{"compound": "SnGe₂SiO₈", "space_group": "P2", "method": "HSE06@PBE", "computed smallest valence-to-conduction band gap at the same k-point [eV]": 3.584}
{"compound": "ordered In₀.₂₅Al₀.₇₅As", "space_group": "R3m", "method": "optB88-vdW", "computed smallest valence-to-conduction band gap at the same k-point [eV]": 0.771}
{"compound": "GeSi3O8", "space_group": "Cmmm", "method": "GGA-PBEsol", "computed smallest valence-to-conduction band gap at the same k-point [eV]": 3.865}
{"compound": "ZrHfS₂Se₂", "system": "2D sheet, biaxial strain ε_∥ = +2%", "method": "HSE06@PBE", "computed smallest valence-to-conduction band gap at the same k-point [eV]": 1.905}
{"compound": "RuSe2", "space_group": "Pa-3", "method": "LDA (VWN)", "computed smallest valence-to-conduction band gap at the same k-point [eV]": 0.563}
{"compound": "stannite GaZn₂CuS₄", "system": "under uniaxial strain of +1% in the [001] direction", "method": "r²SCAN", "computed smallest valence-to-conduction band gap at the same k-point [eV]": 1.745}
{"compound": "C40 CrSi2", "space_group": "P6222", "system": "at 1.5 GPa", "method": "HSE06", "computed smallest valence-to-conduction band gap at the same k-point [eV]": 1.480, "expt.": "CrSi2 (P6222) at ambient pressure: smallest direct gap = 0.67 eV (optical absorption)"}
{"compound": "LiBeAs", "space_group": "P4/nmm", "system": "+1% uniaxial strain along [100]", "method": "GW (G0W0@PBE)", "computed smallest valence-to-conduction band gap at the same k-point [eV]": 1.911}
{"compound": "Rb₃Cl₂Br", "space_group": "P-6m2", "system": "under uniaxial strain of +2.4% in the [0001] direction", "method": "HSE06@PBE", "computed smallest valence-to-conduction band gap at the same k-point [eV]": 5.240}
{"compound": "MgSnN₂ (magnesium tin nitride)", "space_group": "P3m1", "system": "8 GPa", "method": "HSE06", "computed smallest valence-to-conduction band gap at the same k-point [eV]": 0.991, "expt.": "MgSnN2 (alloy, Fm-3m) at ambient pressure: band gap = 2.3 eV"}
{"compound": "InSe", "system": "sheet, +2% biaxial strain in its plane", "method": "PBE0@PBE", "computed smallest valence-to-conduction band gap at the same k-point [eV]": 2.390}
{"compound": "ordered Sn₀.₅Si₀.₅C", "space_group": "P6₃mc", "method": "B3LYP", "computed smallest valence-to-conduction band gap at the same k-point [eV]": 3.497}
{"compound": "GeSi₅", "space_group": "P3m1", "method": "LDA", "computed smallest valence-to-conduction band gap at the same k-point [eV]": 1.056}
{"compound": "SiC₇", "space_group": "P-43m", "system": "+2.4% (001) biaxial strain, out-of-plane dimension fixed", "method": "GFN1-xTB (tight binding)", "computed smallest valence-to-conduction band gap at the same k-point [eV]": 4.181}
{"compound": "wurtzite AlSb", "space_group": "P63mc", "method": "HSE06@PBE", "computed smallest valence-to-conduction band gap at the same k-point [eV]": 1.655, "expt.": "AlSb (F-43m): smallest direct gap = 2.22 eV"}
{"compound": "Ga₃InTe₂Se₂", "space_group": "P3m1", "system": "-2.4% (0001) biaxial strain", "method": "HSE06@PBE", "computed smallest valence-to-conduction band gap at the same k-point [eV]": 1.407}
{"compound": "Ge₃N₄ (germanium nitride)", "space_group": "P31c", "system": "under uniaxial strain of +1.2% in the [0001] direction", "method": "LDA", "computed smallest valence-to-conduction band gap at the same k-point [eV]": 2.421}
{"compound": "MgCd5Se6", "space_group": "P3m1", "method": "PBE+D3(BJ)", "computed smallest valence-to-conduction band gap at the same k-point [eV]": 0.828}
{"compound": "InAl3N4", "space_group": "P3m1", "system": "-2.4% uniaxial strain along [0001]", "method": "LDA", "computed smallest valence-to-conduction band gap at the same k-point [eV]": 1.685}
{"compound": "GeSi₂N₄", "space_group": "Pm", "system": "+3% (001) biaxial strain, out-of-plane dimension fixed", "method": "GGA-PBE", "computed smallest valence-to-conduction band gap at the same k-point [eV]": 2.975}
{"compound": "PtPdTi₂GeSi", "space_group": "Pmm2", "method": "GGA-PBE", "computed smallest valence-to-conduction band gap at the same k-point [eV]": 0.833}
{"compound": "MgS", "space_group": "P63mc", "system": "+2% biaxial strain in the (0001) plane", "method": "r²SCAN", "computed smallest valence-to-conduction band gap at the same k-point [eV]": 3.868}
{"compound": "La2TaNbO8", "space_group": "C2", "system": "on the lattice of Y2TaNbO8", "method": "B3LYP", "computed smallest valence-to-conduction band gap at the same k-point [eV]": 5.833}
{"compound": "Ge2CO6", "space_group": "C2", "system": "+3% shear strain between [010] and [100]", "method": "r²SCAN", "computed smallest valence-to-conduction band gap at the same k-point [eV]": 4.497}